zinc-blende InSb in F-43m; r²SCAN; empirical-model Hv: 3.408 GPa; polycrystalline longitudinal elastic wave velocity v$_{l}$: 3.636 km s⁻¹; speed of sound (shear waves, polycrystal): 2.012 km s⁻¹; Debye temperature derived from elastic moduli: 203.6 K; vs experiment: Vickers hardness = 2.2 GPa (sphalerite, 50 g load), longitudinal speed of sound = 3.66 km/s (298 K), transverse speed of sound = 1.91 km/s (293 K), Debye temperature = 202 K
trigonal Sn$_{2}$Ge$_{5}$Si$_{5}$ in P3m1; PBEsol; formation enthalpy: 0.1 eV/atom
hexagonal BiI in P6$_{3}$/mmc; PBE+D3(BJ); mean carrier speed at the Fermi energy: 4.668 10⁵ m/s; energy relative to the C2/m phase: 754.3 meV/atom
rhombohedral ordered GeSe$_{0.5}$Te$_{0.5}$ in R$\bar{3}$m; LDA (remark: doubtful: it includes the strain energy of another functional's geometry); formation enthalpy: -0.1 eV/atom
hexagonal FeTe in P6$_{3}$/mmc, input space group Pnma, No. 62; PBEsol; near-Fermi-level density of states (DOS, window half-width ≈ 0.4 eV): 0.911 states/eV per atom; spin polarisation near the Fermi level: -18.87 %; largest local magnetic moment (spin contribution): 1.460 μB; energy relative to the P63/mmc phase: 0.14 meV/atom; vs experiment: FeTe (P4/nmm): ordered moment = 2 μB (for Fe, approximate, slightly off-stoichiometric)
SnSSe, two-dimensional structure; MS2; ionization potential (IP): 6.4 eV
ReMoO6 in Cmmm; r²SCAN (remark: doubtful); near-Fermi-level density of states (DOS, window half-width ≈ 0.4 eV): 0.210 states/eV per atom
hexagonal CdIn$_{2}$HfO$_{6}$ in P$\bar{6}$m2; r²SCAN; cell volume per atom: 14 Å3/atom
rhombohedral Sc$_{2}$In$_{2}$AlN$_{5}$ in R3m, ε_[0001] = -1.5%, uniaxial; LAK; average electron effective mass: 0.53 m_0
trigonal ordered WSe$_{1.5}$Te$_{0.5}$ in P3m1; PBE+D3(BJ); hole effective mass (harmonic mean over directions): 0.950 m_0
cubic C in Fd$\bar{3}$m; HSE06@PBE; calculated lowest direct bandgap: 6.945 eV; vs experiment: smallest direct gap = 7.3 eV (diamond, Γ25'v to Γ15c)
trigonal Ru$_{5}$Rh in P$\bar{3}$m1, -2.4% (0001) biaxial strain; r²SCAN+rVV10; cell volume per atom: 13 Å3/atom
L10 FePd, ferromagnetic order; PBEsol; near-Fermi-level density of states (DOS, window half-width ≈ 0.4 eV): 0.734 states/eV per atom; spin polarisation near the Fermi level: -57.72 %; largest local magnetic moment (spin contribution): 2.857 μB; vs experiment: FePd (P4/mmm): ordered moment = 3.01 μB (for Fe, extrapolated from room temperature to 0 K, by neutron diffraction)
CuAu-ordered AgInSe$_{2}$, +3% (110) biaxial strain, out-of-plane dimension fixed; MACE-MPA-0+D3(BJ) (machine-learned potential); strain-induced change in total energy: 14.49 meV/atom; average in-plane stress (tensile positive): 2.601 GPa
V4Zn5 in I4/mmm, +1.6% biaxial strain in the (001) plane; r²SCAN; near-Fermi-level density of states (DOS, window half-width ≈ 0.2 eV): 0.606 states/eV per atom
Sr2SnTiO6 in Pmm2; PBE; density ρ: 5.533 g/cc; average nearest-neighbor distance ⟨d$_{NN}$⟩: 2.104 Å; lattice parameter a: 4.027 Å; unit-cell edge length b: 8.002 Å; lattice constant c: 4.078 Å; average of the 12 shortest interatomic distances from the Sr site: 2.856 Å